Calculations on Si2CGe [Pmn21, orthorhombic] (under biaxial strain of -0.75% in the (001) plane) with PET-MAD-S 1.6 (machine-learned potential) yield a mean atomic volume of 14.7 Å3/atom.
In the lab, Ag2O (Pn-3m) shows a volume of 17.98 Å³/atom (diffraction). Calculations on cubic disilver oxide [Pn-3m, cubic] with SCAN yield a mean atomic volume of 17.7 Å3/atom.